Calculations on Ag [Fm-3m] with r²SCAN yield a bulk resistivity at room temperature of 1.8 μΩ cm. As measured, it has a resistivity of 1.59 μΩ cm (cubic, 293 K).

With r²SCAN, we obtain for AlB2-type yttrium diboride an electronic density of states near the Fermi level (within about 0.2 eV) of 0.286 states/eV per atom, a mean carrier speed at the Fermi energy of 6.494 10⁵ m/s, a ħω_p (directional average) of 5.213 eV, a free-carrier plasma energy in the ab plane of 5.402 eV, a ħω_p,c of 4.815 eV and a direction-averaged ρλ of 12.21 10⁻¹⁶ Ω m².

With GGA-PBEsol, we obtain for rock-salt LaSe [Fm-3m] a volume of 27.3 Å³/atom. As measured, it has a volume of 27.60 Å³/atom (diffraction).

With WC, we obtain for rhombohedral KNbO3 [R3m] (-0.5% uniaxial strain along [0001]) a theoretical E_g^dir of 2.984 eV.

With PW91, we obtain for bcc wolfram an electronic density of states near the Fermi level (within about 0.2 eV) of 0.455 states/eV per atom and a mean carrier speed at the Fermi energy of 8.269 10⁵ m/s.

Calculations on GaBPSb [P3m1] with GGA-PBE yield a m_e* of 0.39 mₑ.

Calculations on MgZnSe2 [R-3m] (+1% biaxial strain in the (0001) plane) with HSEsol yield a theoretical E_g^dir of 1.470 eV.

Calculations on Li8SeO3 [Pm-3m, cubic] with PET-OMAD-S+D3(BJ) (machine-learned potential) yield a volume of 9.7 Å³/atom.

With LDA, we obtain for CaCd2P2 [P-3m1, trigonal] (+2.4% equibiaxial strain in (0001)) a theoretical E_g^dir of 0.717 eV. Measurements on unstrained CaCd2P2 (P-3m1) find a band gap of 1.58 eV (powder, photoluminescence).

Calculations on K2AuP [Cmcm, orthorhombic] with LDA yield a theoretical E_g^dir of 0.743 eV.

Calculations on ordered Hf0.5Zr0.5N [P4/mmm, tetragonal] with LDA yield a theoretical VBM–CBM gap of 0.00 eV.

Calculations on BaSiF6 (barium fluosilicate) [R-3m, rhombohedral] with PET-OMAD-S (machine-learned potential) yield a c44 of 18.21 GPa, a Hill-averaged Poisson ratio of 0.298, a longitudinal sound speed in the polycrystalline material of 4.545 km s⁻¹, a polycrystalline transverse sound velocity of 2.436 km s⁻¹ and a Θ_D (elastic) of 344.1 K.

With GGA-PBEsol, we obtain for LiPd [P-6m2, hexagonal] a volume of 13.5 Å³/atom. When LiPd (P-6m2) is measured, the volume is 13.70 Å³/atom (diffraction).

With MS2, we obtain for ordered Ge0.75Si0.25 [P-4m2, tetragonal] ([001] axis strained by +4.5%, remaining dimensions unchanged) a total energy per atom referenced to zero strain of 18.36 meV/atom and an axial stress under uniaxial loading (tensile positive) of 5.895 GPa.

With AM05, we obtain for TiNb2Al [P4/mmm] an electronic density of states near the Fermi level (within about 0.2 eV) of 1.030 states/eV per atom and a mean carrier speed at the Fermi energy of 2.678 10⁵ m/s.

Calculations on Nb2AlC MAX phase [P63/mmc] with GGA-PBE yield a volume of 14.6 Å³/atom.